DFT results

r²SCAN gives In2Al2PAsSb2 [Fmm2] (-2% uniaxial strain along [100]) a lowest optical phonon at the zone centre (negative if imaginary) of 63.13 cm⁻¹.
HSE12 gives FeMn2Si3 [Cmmm] a density of states within about 0.4 eV of the Fermi level of 0.252 states/eV per atom, a spin polarisation near the Fermi level of -5.57 % and a largest spin moment on one atom of 3.062 μB.
PET-OMat-S+D3(BJ) (machine-learned potential) predicts that Be5HgS3Se3 [P3m1] (remark: without LO-TO splitting) has a highest zone-center phonon frequency of 638 cm-1.
When SnS2 (P-3m1) is measured, the highest zone-centre phonon is 339 cm⁻¹ (single crystal, room-temperature far-infrared reflectivity). PET-OMAD-S+D3(BJ) (machine-learned potential) predicts that 1T-SnS2 (remark: without LO-TO splitting) has a highest zone-center phonon frequency of 335 cm-1.
r²SCAN predicts that Cs2TeSOF4 [Cm] has a mean distance from the Cs site to its first shell of neighbours of 3.314 Å.
PBEsol predicts that Sn2Cd3BaO8 [Pm] (remark: doubtful) has a hole mass (harmonic mean over directions) of 2.424 m_e.
rSCAN predicts that Zr6CN5 [P-31m] has a volume of 12.2 Å³/atom.
HSE06 predicts that LiBa2TiO6 [Fm-3m] has a density of states within about 0.2 eV of the Fermi level of 0.408 states/eV per atom, a spin polarisation near the Fermi level of -100 % and a largest spin moment on one atom of 0.534 μB.
Measurements on ZrBaS3 (distorted perovskite, Pnma) find a band gap of 1.81 eV (ceramic, 300 K, photoluminescence). rev-vdW-DF2 predicts that ZrBaS3 [C2/m] (remark: doubtful: the gap is so narrow that the bands may be crossed or inverted) has a computed band gap of 0.05 eV.
PBEsol gives Al2AuTi [P4/mmm] an elastic Debye temperature of 400.5 K.
PBEsol predicts that CrV2Nb3 [Cmmm] (+2.4% biaxial strain in the (001) plane) has a density of states within about 0.2 eV of the Fermi level of 1.464 states/eV per atom, an energy relative to the unstrained cell of 12.95 meV/atom and a mean in-plane stress, positive in tension of 5.455 GPa.
PBEsol gives ZnCd2MgS4 [Pm] a transverse speed of sound in a polycrystal of 2.225 km/s and an elastic Debye temperature of 263.1 K.
PBEsol+SOC gives hexagonal CsVCl3 [P63/mmc] (remark: not the ground state) a net magnetic moment of 0.60 μB/atom.
PBEsol predicts that PbSiGe2 [Pmm2] has a volume of 26.0 Å³/atom.
r²SCAN predicts that AlInCu2OSe3 [P1] has a volume of 19.8 Å³/atom.
r2SCANh gives Ga2In3P3As2 [Imm2] a computed smallest direct gap of 1.303 eV.
PET-MAD-S 1.6 (machine-learned potential) gives AlMoTiN [P-6m2] a lowest optical phonon at the zone centre (negative if imaginary) of 76.69 cm⁻¹.
SevenNet-l3i5 (machine-learned potential) predicts that A15 Nb3Te has a formation energy of -0.17 eV/atom.
HSE06 predicts that AlNbHf2C4 [Pmmm] has a density of states within about 0.2 eV of the Fermi level of 0.091 states/eV per atom.
TPSS predicts that InAg2Ca [Fm-3m] has a density of states within about 0.2 eV of the Fermi level of 0.432 states/eV per atom and a mean Fermi velocity of 8.118 10⁵ m/s.
HISS predicts that Sn2InAu2Sb [P-4m2] has a density of states within about 0.2 eV of the Fermi level of 0.343 states/eV per atom.
r²SCAN predicts that ordered Nb0.5Ta0.5Mo2 [Cmmm] has a density of states within about 0.2 eV of the Fermi level of 0.409 states/eV per atom.
HISS predicts that PtPd2Nb [P4/mmm] has a density of states within about 0.2 eV of the Fermi level of 0.775 states/eV per atom and a mean Fermi velocity of 3.473 10⁵ m/s.
HSE06 gives ScRhZn3Cd [R3m] a volume of 15.9 Å³/atom.